Simulation summary

| Formula | Space group | Case | Functional | Remark | Result | experimental value |
|---|---|---|---|---|---|---|
| ZrSnO₄ | I-4m2 | - | HSE06 | - | calculated Eg (direct) 5.302 eV | - |
| Cs₂SF₄Cl₂ | I4/m | fixed Cs₂SeF₄Cl₂ cell | r²SCAN | - | lowest optical-branch frequency at the BZ center (negative for an imaginary mode) 14.90 1/cm; average electronic part of the relative permittivity 2.379; isotropically averaged refractive index n(λ → ∞) 1.542; birefringence (ne − no) 0.202 | - |
| Ag₂PbSeTe₂ | Cmc2₁ | - | PET-MAD-S 1.6 (machine-learned potential) | without LO-TO splitting | highest optical phonon frequency at Γ 151 1/cm | - |
| NaLiCuPS₄ | I-4 | (001) biaxial strain, ε∥ = +1.6%, ε⊥ = 0 | LDA | - | calculated energy band gap 1.96 eV | - |
| Ca₂RhSi | Amm2 | - | OFR2 | - | ΔEf -0.58 eV atom⁻¹ | - |
| LaAgPt₂In₂ | Cccm | - | r2SCAN+SOC | - | calculated energy band gap 0.00 eV | - |
| Ir₂PdMg₃ | Cmmm | - | HSE06 | - | calculated energy band gap 0.00 eV | - |
| CsMgSbBr₆ | P312 | - | PET-OMat-S (machine-learned potential) | without LO-TO splitting | highest optical phonon frequency at Γ 234 1/cm | - |
| CuGaAl | I4mm | - | rVV10 | - | mean atomic volume 15.3 Å³ per atom | - |
| ordered Zr₀.₅Ti₀.₅GeO₄ | Immm | - | rev-vdW-DF2+U | - | calculated Eg (direct) 1.455 eV | - |
| Cd₂YBiO₆ | R3 | - | vdW-DF-cx | - | calculated energy band gap 0.71 eV | - |
| Ru₂PtNi | Cmmm | (100) in-plane biaxial strain of +1.6% | PBEsol | - | mean atomic volume 13.4 Å³ per atom | - |
| ZnAl₂SeS₃ | Cm | - | r²SCAN | - | lowest optical-branch frequency at the BZ center (negative for an imaginary mode) 114.8 1/cm; average electronic part of the relative permittivity 4.966; isotropically averaged refractive index n(λ → ∞) 2.228 | - |
| C40 WSi₂ | - | (10-10) in-plane biaxial strain of +2% | AM05 | - | mean atomic volume 13.6 Å³ per atom | unstrained WSi2 (I4/mmm): volume 13.48 Å³/atom (diffraction) |
| MgZr3N | Pmmm | at 8 GPa | OFR2 | - | density of states within about 0.2 eV of the Fermi energy 0.592 states/eV per atom | - |
| Mg₂TiRh₄In | P4/mmm | - | HSE06 | doubtful: the average over energy may be far from the value at the Fermi level itself, and can even change the other way | density of states within about 0.2 eV of the Fermi energy 0.179 states/eV per atom | - |